1. VW3Se8 (Pmm2), -1.5% biaxial strain in the (010) plane, other dimensions held: TASK DOS near E_F (about ±0.4 eV) 0.248 states/eV per atom
2. Co6 Ir1 Ti5 (Cmmm): r²SCAN+rVV10 (remark: doubtful: it includes the strain energy of another functional's geometry) heat of formation -0.29 eV per atom
3. Ba2 I1 Li1 O6 (Fm-3m): BEEF-vdW average electron effective mass 0.60 mₑ
4. Co1 Ir2 Nb1 (P4/mmm): SevenNet-0 (machine-learned potential) elastic stiffness coefficient c44 59.30 GPa, Poisson's ratio (Voigt–Reuss–Hill average) 0.388, polycrystalline longitudinal elastic wave velocity v_l 4.809 km/s, isotropic aggregate V_S 2.057 km/s, elastic-constant Debye temperature T_D 285.5 K
5. NaCl-type ZnTe: DFT (PBEsol) mean atomic volume 22.5 Å^3/atom [measured: ZnTe (F-43m): volume 28.22 Å³/atom (diffraction)]
6. Se4 Te2 V1 W2 (P3m1): hybrid DFT (HSE06) (remark: doubtful) calculated energy gap 0.37 eV
7. Cd1 Pt8 (I4/mmm): PET-MAD-S 1.6 (machine-learned potential) Hill-averaged shear modulus G_H 51.15 GPa, Young's modulus (Voigt–Reuss–Hill average) 141.5 GPa, elastic stiffness coefficient c11 268.4 GPa, elastic stiffness coefficient c12 158.3 GPa, elastic stiffness coefficient c13 176.4 GPa, elastic stiffness coefficient c33 263.3 GPa
8. HfCoNiSi3 (R3m), +1.5% biaxial strain in the (0001) plane, other dimensions held: SCAN DOS near E_F (about ±0.2 eV) 0.333 states/eV per atom
9. La2 N1 (P63mc): PET-OMat-S (machine-learned potential) mean atomic volume 26.5 Å^3/atom
10. Bi2 Ge1 Te4 (R-3m), +2% biaxial strain parallel to (10-10), zero out-of-plane strain: vdW-DF-C09 average electron effective mass 0.10 mₑ
11. Ag3 Pt5 (Amm2), -0.5% (001) biaxial strain: hybrid DFT (HSE06) calculated energy gap 0.00 eV
12. Ru1 Zn2 Zr3 (P4/mmm): hybrid DFT (HSE06) calculated energy gap 0.00 eV